DFT results

Calculations on Bi3SbO2S4 in Cm (at 6 GPa) with r2SCAN yield a volume per atom of 20.2 Å3/atom.
With HSE06, we obtain for Ca4P2BrCl in I-4 a calculated energy band gap of 2.00 eV.
Calculations on GdInCl6 in C2/c with rev-vdW-DF2 yield a volume per atom of 28.5 Å3/atom.
With r2SCAN, we obtain for Ti5Co4Cu in P4/mmm a density of states N(E) averaged over approximately EF ± 0.2 eV of 0.680 states/eV per atom, an electron spin polarization in an energy window around EF of 37.92 % and a maximum local spin moment of 1.308 μ_B.
Calculations on Y4SeTe2 in R-3m with PBEsol yield an incompressibility of 63 GPa.
Calculations on NbAs in I4_1md (shear strain of +2.25% between the [001] and [110] directions) with HISS yield a strain energy Es of 2.013 meV atom⁻¹ and a shear stress σs of 1.874 GPa.
Calculations on Cu4ZrSnTe6 in Cm with r2SCAN yield a D_calc of 5.914 g/cc, a mean NN distance of 2.611 angstrom, a unit-cell parameter a of 7.532 angstrom, a unit-cell edge length b of 12.90 angstrom, a c lattice constant of 7.516 angstrom and a lattice angle β of the conventional cell of 108.9 deg.
With HSE06+D3, we obtain for LiAsO2 in P2_1/m a calculated energy band gap of 3.89 eV.
Calculations on cubic perovskite SrNbO3 in Pm-3m (at 10 GPa) with MACE-MPA-0 (machine-learned potential) yield a volume per atom of 12.9 Å3/atom. In experiments on SrNbO3 (Pnma) at ambient pressure, the volume is 13.07 Å³/atom (diffraction).
With PET-OMAD-S (machine-learned potential), we obtain for Nb4W5 in I4/mmm (+2.4% [110] uniaxial strain) a strain energy Es of 5.692 meV atom⁻¹ and a σ_uniaxial (tensile > 0) of 4.663 GPa.
With HSE12s, we obtain for Ba2N6BrCl in Pm a calculated energy band gap of 5.41 eV.
Calculations on Ru8Ag in I4/mmm with r2SCAN yield a density of states N(E) averaged over approximately EF ± 0.2 eV of 0.886 states/eV per atom, an electron spin polarization in an energy window around EF of -1.50 % and a maximum local spin moment of 0.895 μ_B.